DFT results

Crystal  Symmetry  Method  Result  experiment
V4SiC2As  P-6m2  r2SCAN  unsigned quadrupole coupling constant (QCC) of As 82.0 MHz; highest pure quadrupole resonance frequency of arsenic 41.0 MHz  -
BaSrAu2Ga2  P-3m1  r2SCAN  unsigned quadrupole coupling constant (QCC) of Sr 15.7 MHz; highest pure quadrupole resonance frequency of strontium 2.61 MHz; EFG tensor eigenvalue Vzz for Ga 10.6 ×10²¹ V/m²; EFG asymmetry parameter η at the Ga site 0.00; unsigned quadrupole coupling constant (QCC) of Ga 43.9 MHz; highest pure quadrupole resonance frequency of gallium 21.9 MHz  -
Hg3ZrS2Cl6  P-3m1  r2SCAN+rVV10  unsigned quadrupole coupling constant (QCC) of S 13.1 MHz; highest pure quadrupole resonance frequency of sulfur 6.56 MHz; EFG tensor eigenvalue Vzz for Cl 6.58 ×10²¹ V/m²; EFG asymmetry parameter η at the Cl site 0.38; unsigned quadrupole coupling constant (QCC) of Cl 13.0 MHz; highest pure quadrupole resonance frequency of chlorine 6.66 MHz  -
Ge2As2Se5  P-3m1  r2SCAN+rVV10  unsigned quadrupole coupling constant (QCC) of As 11.8 MHz; highest pure quadrupole resonance frequency of arsenic 5.90 MHz  -
ScHfNi2Sb2  I-42d  r2SCAN  unsigned quadrupole coupling constant (QCC) of Hf 34.2 MHz; highest pure quadrupole resonance frequency of hafnium 7.33 MHz; EFG tensor eigenvalue Vzz for Ni 1.30 ×10²¹ V/m²; EFG asymmetry parameter η at the Ni site 0.97; unsigned quadrupole coupling constant (QCC) of Ni 5.09 MHz; highest pure quadrupole resonance frequency of nickel 2.91 MHz  -
Ag5GaAl  Cmcm  r2SCAN  unsigned quadrupole coupling constant (QCC) of Al 9.41 MHz; highest pure quadrupole resonance frequency of aluminum 2.78 MHz  -
SrCuIn  C2/m  r2SCAN  unsigned quadrupole coupling constant (QCC) of Cu 17.1 MHz; highest pure quadrupole resonance frequency of copper 9.83 MHz; EFG tensor eigenvalue Vzz for In 8.23 ×10²¹ V/m²; EFG asymmetry parameter η at the In site 0.90; unsigned quadrupole coupling constant (QCC) of In 154 MHz; highest pure quadrupole resonance frequency of indium 23.8 MHz  -
CaGa2O4  Ama2  r2SCAN  unsigned quadrupole coupling constant (QCC) of Ga 16.0 MHz; highest pure quadrupole resonance frequency of gallium 8.89 MHz  -
NiGaCrO4  P4122  r2SCAN+U  unsigned quadrupole coupling constant (QCC) of Ga 8.30 MHz; highest pure quadrupole resonance frequency of gallium 4.70 MHz; EFG tensor eigenvalue Vzz for Cr 0.55 ×10²¹ V/m²; EFG asymmetry parameter η at the Cr site 0.67; unsigned quadrupole coupling constant (QCC) of Cr 2.00 MHz; highest pure quadrupole resonance frequency of chromium 1.07 MHz  -
Sc2InB2  Cmmm  r2SCAN  unsigned quadrupole coupling constant (QCC) of In 54.1 MHz; highest pure quadrupole resonance frequency of indium 8.69 MHz; EFG tensor eigenvalue Vzz for B 0.91 ×10²¹ V/m²; EFG asymmetry parameter η at the B site 0.42; unsigned quadrupole coupling constant (QCC) of B 0.891 MHz; highest pure quadrupole resonance frequency of boron 0.459 MHz  -
SrSO4  Pnma  r2SCAN  unsigned quadrupole coupling constant (QCC) of S 2.57 MHz; highest pure quadrupole resonance frequency of sulfur 1.47 MHz  quadrupole coupling = 1.31 MHz (for S, for ³³S, by solid-state NMR)
SrAuAl  P63/mmc  r2SCAN  unsigned quadrupole coupling constant (QCC) of Al 12.9 MHz; highest pure quadrupole resonance frequency of aluminum 3.88 MHz  -
Cu2ZrF8  I222  r2SCAN+U  unsigned quadrupole coupling constant (QCC) of Zr 30.9 MHz; highest pure quadrupole resonance frequency of zirconium 8.65 MHz  -
Zr3Ru3Ge2B  P-62m  r2SCAN  unsigned quadrupole coupling constant (QCC) of Ru 58.3 MHz; highest pure quadrupole resonance frequency of ruthenium 16.3 MHz; EFG tensor eigenvalue Vzz for Ge -0.30 ×10²¹ V/m²; EFG asymmetry parameter η at the Ge site 0.00; unsigned quadrupole coupling constant (QCC) of Ge 1.40 MHz; highest pure quadrupole resonance frequency of germanium 0.233 MHz  -
paraelectric SbSI  -  r2SCAN+rVV10  unsigned quadrupole coupling constant (QCC) of S 11.6 MHz; highest pure quadrupole resonance frequency of sulfur 6.56 MHz; EFG tensor eigenvalue Vzz for I -32.2 ×10²¹ V/m²; EFG asymmetry parameter η at the I site 0.51; unsigned quadrupole coupling constant (QCC) of I 536 MHz; highest pure quadrupole resonance frequency of iodine 154 MHz  -
Ba3Fe(BO3)3  R-3  r2SCAN+U  unsigned quadrupole coupling constant (QCC) of B 2.64 MHz; highest pure quadrupole resonance frequency of boron 1.32 MHz  -